G0W0 from r2SCAN run on YRh₂B₂C in No. 139 finished: τe at 2 eV (G₀W₀) = 11.2 fs, electron IMFP at 2 eV (G0W0) = 5.6 nm, electron IMFP at 5 eV (G0W0) = 1.3 nm, hot-hole lifetime at 2 eV (G0W0) = 3.9 fs, G0W0 hole inelastic mean free path at 2 eV = 1.41 nm
r2SCAN+rVV10 run on SnV₄O₁₂ in No. 5 finished: heat of formation = -2.35 eV atom⁻¹
phonons at Γ and the response to a field (r2SCAN+rVV10) run on Ag2Ga2SeS3 in C2 finished: static relative permittivity supplied to AMSET = 9.4, effective polar optical phonon energy = 30 meV
r²SCAN run on Cr3S4-type FeTi₂S₄ in No. 12 finished: min. plasma freq. over all directions = 1.58 eV, plasma frequency maximized over polarization directions = 2.44 eV, RMS Fermi velocity vF,rms = 2.73 10⁵ m/s, resistivity–mean free path product = 31.9 10⁻¹⁶ Ω m², product of bulk resistivity and mean free path along the most favourable axis = 25.0 10⁻¹⁶ Ω m², product of bulk resistivity and mean free path along the least favourable axis = 53.0 10⁻¹⁶ Ω m²
r²SCAN run on NaAlF₄ in No. 63 finished: crystal density = 2.95 g/cm³, energy relative to the most stable decomposition products = 2 meV per atom, crystal binding energy relative to isolated atoms = 4.98 eV atom⁻¹
r²SCAN run on LiCaAl₃N₄(110) surface in No. 88 finished: surface formation energy = 1.86 J/m²
r2SCAN+rVV10 run on HgBiSb in No. 160 finished: incompressibility = 20 GPa
r2SCAN+rVV10 run on ZnAuGaS₃ in No. 1 finished: heat of formation = -0.60 eV atom⁻¹
HSE06 run on chalcopyrite AgAlTe₂ finished: computed smallest direct band-gap energy Eg,dir = 2.09 eV, computed Eg (with SOC) = 1.89 eV, crystal density = 5.26 g/cm³, energy relative to the most stable decomposition products = -68 meV per atom; vs measured: band gap 2.27 eV (300 K, room-temperature measurement quoted from Tell et al.), band gap 2.27 eV (chalcopyrite, direct)
Meep, on r2SCAN run on Heusler Fe₂MnSi finished: wire grid polarizer contrast ratio at 365 nm = 37.5 dB, 365 nm transmittance as a wire-grid polarizer = 67 %
r²SCAN run on BaPd₃Au₂ in No. 191 finished: volume per atom = 20.7 Å^3/atom
r²SCAN run on HfTi₂Sn(010) surface in No. 63 finished: surface formation energy = 1.61 J/m²